DFT results

Calculations on tetragonal NiFePt2Ca4N2 (#139) (under biaxial strain of +0.8% in the (001) plane) with r2SCAN+rVV10 yield a net magnetic moment of 0.2 μB/atom. Calculations on MgHfCoGa (F-43m) (on the lattice of MgHfRhGa) with LDA yield a net magnetic moment of 0.0 μB/atom. Calculations on AlB2-type chromium diboride (#191) with LDA (VWN) yield a net magnetic moment of 0.3 μB/atom. Calculations on Y2Mn2FeCoGe4 (C222) with PBEsol yield a net magnetic moment of 0.5 μB/atom. Calculations on tetragonal CoCsO2 (#129) with r²SCAN (remark: not the ground state) yield a net magnetic moment of 1.0 μB/atom. With LDA (VWN), we obtain for Ti3Mg2 (R-3m) a net magnetic moment of 0.3 μB/atom. With LDA, we obtain for MgFePt2 (P4/mmm) (+0.5% biaxial strain in the (001) plane) a net magnetic moment of 0.9 μB/atom. Experiment gives Fe3Ge (P63/mmc) a net moment of 1.5 μB/atom (by magnetisation measurements). Calculations on Fe3Ge (Pm-3n) with r²SCAN yield a net magnetic moment of 2.0 μB/atom.